First-principles data

Rb2SrCd2S4 (#12), -1% biaxial strain in the (001) plane / PBEsol / lowest optical phonon at the zone centre (negative if imaginary) 47.63 cm⁻¹ / mean electronic relative permittivity 4.607 / long-wavelength refractive index (mean over directions) 2.147
La3ScSe4O4 (#5) / MACE-MPA-0 (machine-learned potential) (remark: doubtful: the cell and its end members may not have kept one structure) / energy of mixing from ScSeO and LaSeO in the Cmce structure 18.97 meV/atom
KLi2SbS4 (#121), +4.5% shear strain between [110] and [001] / r2SCAN / lowest optical phonon at the zone centre (negative if imaginary) 89.24 cm⁻¹ / mean electronic relative permittivity 4.124 / long-wavelength refractive index (mean over directions) 2.031
Ti2Ge5C7 (#160), +1.2% biaxial strain in the (0001) plane / GFN1-xTB (tight binding) / volume 12.4 Å³ per atom
NaAgPo (#129) / r2SCAN / volume 27.4 Å³ per atom
hexagonal InFeO3 (#194), at 12 GPa / r²SCAN+SOC (remark: not the ground state) / density of states within about 0.2 eV of the Fermi level 0.218 states/eV per atom / largest spin moment on one atom 4.101 μB / largest orbital moment on one atom, in size 0.031 μB
Au2CuSn (R3m), -1.5% biaxial strain in the (10-10) plane, other dimensions held / r2SCAN (remark: without LO-TO splitting) / highest zone-center phonon 196 cm⁻¹
Cd2Si2AsN3 (#5) / r2SCAN (remark: doubtful: it relaxed to a cell whose proportions differ from the given one's by over 8%) / formation energy -0.49 eV per atom
RuNi2Al3 (#123) / r²SCAN+rVV10 / density of states within about 0.2 eV of the Fermi level 0.348 states/eV per atom
Fe3GaZn2 (#191) / r2SCAN (remark: not the ground state) / magnetic moment 0.00 μB per atom
VCoSi (#216) / B3PW91 / calculated band gap 1.85 eV
MgNi2Al (#225) / SG4 (remark: without LO-TO splitting) / highest zone-center phonon 350 cm⁻¹
LaYCuZn (P4mm) / r2SCAN / formation energy -0.26 eV per atom
CoNiTe2O2 (#99), +1.2% biaxial strain in the (001) plane / LDA+U / magnetic moment 0.66 μB per atom
Ga5N2As3 (#160), on the lattice of Ga5N2P3 / HISS / calculated band gap 0.00 eV
NaInGeO4 (#82) / r2SCAN (remark: without LO-TO splitting) / highest zone-center phonon 794 cm⁻¹
Heusler ScPd2Sn, +1% uniaxial strain along [001] / r2SCAN / volume 17.5 Å³ per atom; vs lab value: unstrained ScPd2Sn (Fm-3m): volume = 17.19 Å³/atom (diffraction)
Al3BP3As (#25), +0.75% biaxial strain in the (001) plane / HSE06 / calculated band gap 1.52 eV
Li2CaSiS4 (#121) / PET-MAD-S 1.6 (machine-learned potential) (remark: without LO-TO splitting) / highest zone-center phonon 516 cm⁻¹
YHf2N3 (#164), +2% uniaxial strain along [0001] / r2SCAN / volume 12.6 Å³ per atom
ordered CaCu2Te1.5Se0.5 (#8), at 3 GPa / DD-r²SCANH / calculated smallest direct gap 1.773 eV
ordered In0.2Al0.8P0.8Sb0.2 (#160), +1.5% uniaxial strain along [11-20] / PBEsol / lowest optical phonon at the zone centre (negative if imaginary) 38.75 cm⁻¹
MgZn2SSe2 (I-4m2), +1% biaxial strain in the (100) plane / HSE06+BSE / refractive index at 589 nm with excitons 2.663
Sr2PtH4 (#139), +2% biaxial strain in the (001) plane / PBEsol / energy relative to the unstrained cell 3.124 meV/atom / mean in-plane stress, positive in tension 1.859 GPa
CsNaOsO4 (I-4) / MACE-MPA-0 (machine-learned potential) / lowest optical phonon at the zone centre (negative if imaginary) 65.06 cm⁻¹
CoRuAu2 (#119), on the lattice of RuRhAu2 / HSE12s / magnetic moment 1.19 μB per atom
As3PSe6 (#6), on the lattice of As3PTe6 / PET-OMat-S+D3(BJ) (machine-learned potential) / lowest optical phonon at the zone centre (negative if imaginary) -60.65 cm⁻¹
Ba3PtAu2Sb3 (#155), on the lattice of Ba3PtAu2As3 / r2SCAN / lowest optical phonon at the zone centre (negative if imaginary) 28.54 cm⁻¹
PtB (#141) / optB88-vdW / calculated band gap 0.00 eV
SnZr2Se3S3 (#1) / r²SCAN+D3(BJ) / density 4.732 g/cm³ / mean distance to the nearest neighbour 2.589 Å / lattice constant a 6.106 Å / lattice constant b 6.455 Å / lattice constant c 6.495 Å / mean distance from the Sn site to its 6 nearest neighbours 2.647 Å
Pt2CdZn (P4/mmm) / MACE-MPA-0 (machine-learned potential) / volume 16.0 Å³ per atom; vs lab value: volume = 15.22 Å³/atom (diffraction)
Fr2MoOCl5 (#107) / HSE06 / formation energy -1.70 eV per atom